First-principles data

When Co1 Cu2 Ni1 [No. 156] is calculated with DFT (PBEsol), the formation energy is 0.05 eV atom⁻¹.
When Hg1 Te2 Zn1 [No. 156] is calculated with MACE-MPA-0+D3(BJ) (machine-learned potential), the formation energy is -0.22 eV atom⁻¹.
We ran r2SCAN meta-GGA on Al1 C1 Nb1 Ti1 [No. 164] (-3% uniaxial deformation along [0001]) and found that its lattice parameter a is 3.097 Å, its unit-cell edge length c is 26.92 Å, its calculated density is 5.341 g/cm3, its mean NN distance is 2.307 Å, its minimum first-shell coordination distance d$_{min}$ of C is 2.103 Å and its d$_{max}$ from C to its first coordination shell is 2.193 Å.
When Eu1 Ga1 O3 [No. 12] (+0.8% uniaxial deformation along [100]) is calculated with DFT (PBEsol), the electronic density of states near the Fermi level (within about 0.2 eV) is 0.878 states/eV per atom, the degree of spin polarisation around E$_F$ is 100 %, the largest atomic spin magnetic moment is 5.968 Bohr magnetons, the E$_{strain}$ is 0.316 meV atom⁻¹ and the uniaxial normal stress (compression negative) is 0.954 GPa.
When AlP [Fm-3m] (on the lattice of AlAs) is calculated with DFT (PBE), the electronic density of states near the Fermi level (within about 0.2 eV) is 0.428 states/eV per atom and the mean Fermi velocity ⟨v$_F$⟩ is 6.129 10⁵ m/s.
We ran GFN1-xTB (tight binding) on Al4 As5 Ga1 [No. 8] and found that its lowest zone-center optical phonon frequency (negative if imaginary) is 55.03 cm^-1.
We ran DFT-LDA on Br3 Cl1 Na4 [No. 221] (at p = 2 GPa) and found that its CBM effective mass is 0.31 m₀.
When Hf1 Nb1 O6 Sr2 [No. 123] (+2.25% uniaxial deformation along [001]) is calculated with DFT (PBE), the lattice parameter a is 5.775 Å, the unit-cell edge length c is 4.192 Å, the calculated density is 6.444 g/cm3, the mean NN distance is 2.213 Å, the minimum first-shell coordination distance d$_{min}$ of Sr is 2.888 Å and the d$_{max}$ from Sr to its first coordination shell is 2.926 Å.
When O6 Pb2 S1 Se1 [No. 6] (-2% isotropic strain within the (010) plane) is calculated with HSE06@PBE, the calculated smallest direct gap is 4.123 eV.
When N6 Nb3 Ta2 Ti1 [No. 156] is calculated with PET-MAD-S 1.6 (machine-learned potential), the bulk modulus is 262 GPa.
When 2H β-gallium(II) selenide is calculated with r²SCAN0, the calculated smallest direct gap is 2.675 eV. In the lab, GaSe (P63/mmc) shows a smallest direct gap of 1.97 eV (powder, diffuse reflectance).
When In1 La1 Pt1 Si2 [No. 25] is calculated with DFT-LDA, the Fermi-level density of states is 0.382 states/eV per atom.
When orthorhombic ErNbO4 [Cmmm, #65] is calculated with DFT (PBEsol), the magnetic moment per atom is 0.50 μ_B/atom.
We ran r2SCAN meta-GGA on Mo2Ag2Cu [I4mm] (+6.75% shear strain between [100] and [001]) and found that its electronic density of states near the Fermi level (within about 0.2 eV) is 0.698 states/eV per atom.
We ran PET-OMat-S (machine-learned potential) on Ge1 Se2 Sn1 [No. 166] (+1.2% uniaxial deformation along [11-20]) (remark: without LO-TO splitting) and found that its highest Γ-point phonon frequency is 149 cm^-1.
We ran DFT (PBEsol) on Si1 Sn1 [No. 8] and found that its lattice parameter a is 22.00 Å, its lattice constant b is 4.195 Å, its unit-cell edge length c is 7.373 Å, its calculated density is 4.557 g/cm3, its mean NN distance is 2.505 Å and its conventional unit-cell parameter β is 109.4 degrees.
We ran DFT (PBEsol) on eta2-AlCu [C2/m] (+3% biaxial strain in the (001) plane, other dimensions held) and found that its electronic density of states near the Fermi level (within about 0.2 eV) is 0.216 states/eV per atom, its E$_{strain}$ is 19.84 meV atom⁻¹ and its ⟨σ$_∥$⟩ (tension positive) is 7.423 GPa.
When Nb1 S3 Te1 W1 [No. 6] is calculated with optB88-vdW (remark: doubtful), the electronic density of states near the Fermi level (within about 0.4 eV) is 0.498 states/eV per atom.
We ran DFT (PBEsol) on NiAs-type nickel(II) telluride [No. 194] and found that its cell volume per atom is 17.7 Å^3/atom. In the lab, NiTe (P63/mmc) shows a volume of 18.15 Å³/atom (diffraction).
When a 2D sheet of germanium (Ge) is calculated with RPBE, the electronic density of states near the Fermi level (within about 0.2 eV) is 0.160 states/eV per atom.
We ran DFT (PBE) on S1 Se1 Zn2 [No. 115] (-1.2% uniaxial deformation along [001]) and found that its static relative permittivity is 10.0.
When TaW6 [I4/mmm] (+0.75% biaxial strain in the (001) plane) is calculated with DFT (PBE), the ε$_⊥$ (normal to the (001) plane) is -0.564 %.
When As1 Li5 O1 [No. 216] is calculated with DFT (PBE), the CBM effective mass is 0.07 m₀.
We ran DFT (PBEsol) on Ge3 N8 Sn3 [No. 174] (-2% isotropic strain within the (0001) plane) and found that its ε$_⊥$ (normal to the (0001) plane) is 0.545 %.
We ran SevenNet-0 (machine-learned potential) on Fe1 S8 V4 [No. 216] and found that its lowest zone-center optical phonon frequency (negative if imaginary) is 92.75 cm^-1.
We ran r²SCAN+D3(BJ) on As1 I1 W1 [No. 6] and found that its electronic density of states near the Fermi level (within about 0.4 eV) is 0.444 states/eV per atom.
We ran DFT-LDA on Br3 Ca2 P1 Sn1 [No. 123] (uniaxial strain ∥ [100]: +1.5%, transverse dimensions constant) and found that its electronic density of states near the Fermi level (within about 0.2 eV) is 0.131 states/eV per atom.
When tantalum mononitride (TaN) [No. 187] is calculated with DFT-LDA, the formation energy is -1.54 eV atom⁻¹. Experimentally, TaN (phase not stated) has a formation enthalpy of -58.2 kcal/mol, or -1.26 eV/atom (298 K).
When a 2D sheet of Bi1 S4 Sb1 Sn1 is calculated with PBE+D3(BJ), the calculated smallest direct gap is 0.895 eV.
We ran RPBE on Cd2 Hg1 S1 Te2 [No. 156] and found that its cell volume per atom is 34.5 Å^3/atom.
We ran r2SCAN meta-GGA on hexagonal close-packed magnesium metal (+3% isotropic strain within the (10-10) plane) and found that its cell volume per atom is 23.3 Å^3/atom. Experimentally, unstrained Mg (P63/mmc) has a volume of 23.24 Å³/atom (diffraction).
When Al1 La1 O6 Pb1 Ti1 [No. 131] is calculated with DFT (PBEsol), the reciprocal of the direction-averaged inverse hole effective mass is 0.862 m₀.